DFT results

* Cd6Hg12Zn3Te20I [Cm]: r2SCAN lattice constant a 8.030 Å, lattice constant b 13.91 Å, lattice constant c 26.39 Å
* YCuAs2 [C2/m]: r2SCAN lattice constant a 5.487 Å, lattice constant b 5.487 Å, lattice constant c 10.33 Å
* 8H-ZnS, C dopant on a Zn site (site 2 of 4), 1 out of 24: r2SCAN lattice constant a 3.815 Å, lattice constant c 24.68 Å, change in volume per atom -1.270 %
* Ag3PS4 [Pmn21], Sb dopant on a P site, 1 out of 4: r2SCAN lattice constant a 7.750 Å, lattice constant b 6.924 Å, lattice constant c 6.612 Å, mean distance from the doped site to its 4 nearest neighbours 2.362 Å, change in volume per atom 3.296 %
* Ru2Co2Cu4Al7Cd [I4mm], large pair separation: r2SCAN lattice constant a 5.942 Å, lattice constant c 23.58 Å, shortest distance between the two Cd atoms 5.224 Å
* LiFeO3 [Pnna]: r2SCAN (remark: not the ground state) lattice constant a 4.776 Å, lattice constant b 4.743 Å, lattice constant c 7.885 Å, density 4.120 g/cm³, mean distance to the nearest neighbour 1.837 Å, shortest distance between two atoms 1.810 Å
* MnRhCoGe [F-43m]: r2SCAN lattice constant a 5.894 Å; vs experiment: a = 5.89 Å (LiMgPdSn-type (Y-type) cubic Heusler, 300 K, powder XRD)
* HfZr3WC5 [R3m], Ta dopant on a Hf site, 1 out of 4: r2SCAN lattice constant a 3.265 Å, lattice constant c 39.88 Å, mean distance from the doped site to its 6 nearest neighbours 2.254 Å, change in volume per atom -0.282 %
* Y4Ru3In [P4/mmm], Ge dopant on an In site, 1 out of 4: r2SCAN lattice constant a 4.871 Å, lattice constant c 7.077 Å, mean distance from the doped site to its 14 nearest neighbours 3.231 Å, change in volume per atom -1.059 %
* Ge2Si2C [Cm]: r2SCAN lattice constant a 12.07 Å, lattice constant b 3.620 Å, lattice constant c 8.837 Å, density 4.215 g/cm³, mean distance to the nearest neighbour 2.071 Å, β of the conventional cell 119.4 °
* Ba2SnBi2 [Cmc21]: HSE06 lattice constant a 4.718 Å, lattice constant b 22.69 Å, lattice constant c 7.551 Å, density 6.665 g/cm³, mean distance to the nearest neighbour 3.204 Å, shortest distance between two atoms 2.936 Å
* In4CdGa11Se12S4 [R3m]: r2SCAN+D3(BJ) lattice constant a 7.623 Å, lattice constant c 47.79 Å